CdFeSeTe (Pmmm), on the lattice of CdFeSTe | PBEsol | magnetization M: 0.00 μ_B/atom
HfSn3O8 (C222) | HSE06 | calculated electronic band gap: 4.19 eV
cobalt (Co) (Fm-3m, No. 225) | LDA (remark: doubtful) | atomic volume: 9.6 Å³/atom [lab value: volume = 11.13 Å³/atom (diffraction)]
VTa2MoO8 (Cm, No. 8), +1% biaxial strain parallel to (001) | rev-vdW-DF2 | magnetization M: 0.25 μ_B/atom
PtCoOSe (R3m), +1.5% uniaxial strain along [1-100] | PBE (remark: doubtful) | density of states within about 0.2 eV of the Fermi energy: 0.437 states/eV per atom
Al2Cd3Si3C2 (P-6m2, No. 187), under an applied pressure of 3 GPa | r2SCAN | lattice constant a: 3.660 angstrom | c-axis length: 14.94 angstrom | crystallographic density Dx: 4.787 g/cm3 | average nearest-neighbor distance ⟨dNN⟩: 2.175 angstrom | mean radius of the first coordination shell around the silicon site: 2.017 angstrom
Ca2H3NO6 (P-62m, No. 189) | TASK | CBM effective mass: 2.57 m_e
half-Heusler TaFeSb (F-43m) | PBE | CBM effective mass: 0.35 m_e